DFT results

[hybrid DFT (HSE06)] Pb2SnSSe2 [P-3m1], (11-20) surface, 4.2 Å film: ionization energy = 4.96 eV
[PBEsol+DMFT] Ir₇Co [Fm3̄m], aluminum on the cobalt site (Al_Co), 1 in 4: largest lasting moment of a d shell in the paramagnet = 1.067 μB, largest instantaneous moment of a d shell = 1.730 μB
[hybrid DFT (HSE06)] full-Heusler YPd₂Sn: calculated band gap = 0.00 eV; vs experimental value: band gap 0 eV (a metal, no gap)
[DFT (PBEsol)] Y₂ScAlN₄(010) slab [C2/m], 6.5 Å film: shortest distance between two atoms = 1.849 Å
[DFT (r2SCAN)] Zr₄ZnC₂Bi [P6̄m2]: lattice constant a = 3.391 Å, lattice constant c = 14.38 Å
[DFT (PBEsol)] ScInCrO₆ [Fmm2]: median energy of the optical transitions = 5.343 eV, energy of mixing from In2CrO6 and Sc2CrO6 in the I-42m structure = 18.10 meV/atom
[r²SCAN+D3(BJ)-ATM] Sn₂Se₃Te [Pmn2₁], nanosheet, 1 layer: cleavage energy = 0.25 J/m2
[HISS] Zr₄SiC₂ [P2₁/m], neutral silicon antisite on the carbon site (Si_C), 28-atom cell: density of states within about 0.4 eV of the Fermi level = 0.337 states/eV per atom
[hybrid DFT (HSE06)] Ca₂CdO₃(101̄0) slab [P3̄m1], 5.9 Å film: ionization energy = 5.52 eV
[mBEEF] Ba₂LaTaO₆ [R3̄], tin on the lanthanum site (Sn_La), 1 in 4: calculated widest gap near the Fermi level = 1.614 eV, calculated gap between filled and empty levels = 0.000 eV
[hybrid DFT (HSE06)] GdAl₂Si₂(112̄0) slab [P3̄m1], 8.3 Å film: density of states within about 0.2 eV of the Fermi level = 0.322 states/eV per atom, spin polarisation near the Fermi level = 18.69 %, largest spin moment on one atom = 7.274 μB
[DFT (PBEsol)] MgTi₃N [R3̄m], zirconium on the titanium site (Zr_Ti), 1 in 21: density of states within about 0.4 eV of the Fermi level = 0.717 states/eV per atom
[r²SCAN+SOC] Zr₄ZnIn(110) slab [C2/m], 14.5 Å film: density of states within about 0.2 eV of the Fermi level = 0.656 states/eV per atom
[DFT (r2SCAN)] TiWN₂ [P3m1], oxygen on the nitrogen site (O_N) (next to 1 Ti and 3 W), 25% O: lattice constant a = 3.022 Å, lattice constant c = 12.05 Å, mean distance from the doped site to its 4 nearest neighbours = 2.152 Å, change in volume per atom = -0.290 %
[OFR2] NiCu₃Al [R3m] (remark: doubtful: it includes the strain energy of another functional's geometry): energy of formation = 0.00 eV/atom
[HSEsol] KBr2 [C2/m], (010) surface, 7.4 Å film: calculated band gap = 3.17 eV
[SCAN+rVV10] BaMg₆Ga₄ [P6̄m2], neutral magnesium antisite on the gallium site (Mg_Ga) (9-fold site), 33-atom cell: density of states within about 0.4 eV of the Fermi level = 0.336 states/eV per atom
[HISS] Be₁₂Pd [I4/mmm], silver on the palladium site (Ag_Pd), 1 in 4: density of states within about 0.4 eV of the Fermi level = 0.142 states/eV per atom
[hybrid DFT (HSE06)] MgZn₂Se₃(100) slab [I4̄m2], 4.0 Å film: calculated smallest direct gap = 3.539 eV
[PET-OMAD-S+D3(BJ) (machine-learned potential)] AuHgS [C2/m] (remark: doubtful: it relaxed to a cell whose proportions differ from the given one's by over 8%; without LO-TO splitting): top optical phonon = 355 cm-1
[DFT-LDA] Ga₂B₅P₆Sb [R3m], neutral gallium monovacancy (V_Ga) (4-fold site), 42-atom cell, from the pure elements (remark: doubtful: it includes the strain energy of another functional's geometry): defect formation energy = 2.06 eV
[DFT (r2SCAN)] SrMg2In6 [Immm], (100) surface, 4.4 Å film: work function = 3.47 eV
[EV93] SnSe [P2₁/m], nanosheet, 1 layer (remark: doubtful: the cells may differ in a second way, such as a distortion that only some of them made, so their differences needn't come from the stated change): mean electron mass = 0.13 m_e
[DFT (PBEsol)] Cd3Hg2S5 [Imm2], (010) surface, 10.3 Å film: electron affinity = 4.65 eV
[hybrid DFT (HSE06)] InAl₂C(101̄0) slab [P6₃/mmc], 13.5 Å film: density of states within about 0.2 eV of the Fermi level = 0.184 states/eV per atom
[rVV10] InClBr2 [P1], Se substituting for Cl (site 2 of 2), 1 in 8: net spin moment of the cell = 1 μB, largest spin moment on one atom = 0.623 μB
[r²SCAN+SOC] In3Ga2Sn2 [C2/m], (100) surface, 5.1 Å film: work function = 4.23 eV
[DFT (r2SCAN)] CaNb₂Ir₂ [I4/mmm], scandium on the niobium site (Sc_Nb), 1 in 10: substitution energy = -0.95 eV
[hybrid DFT (HSE06)] BeZn₄S₃Te₂ [R3m]: calculated smallest direct gap = 1.382 eV
[PET-OMAD-S (machine-learned potential)] Ga4AlN2P3 [R3m], (11-20) surface, 3.6 Å film: surface energy = 0.50 J/m2
[DFT (r2SCAN)] Pb₅S₃Se₂(100) slab [C2/m], 12.2 Å film: electron affinity = 3.88 eV
[DFT (r2SCAN)] Cd₂Zn₃S₂Te₃ [R3m], neutral sulfur monovacancy (V_S) (next to 1 Cd and 3 Zn), 30-atom cell: calculated widest gap near the Fermi level = 1.421 eV, calculated gap between filled and empty levels = 1.421 eV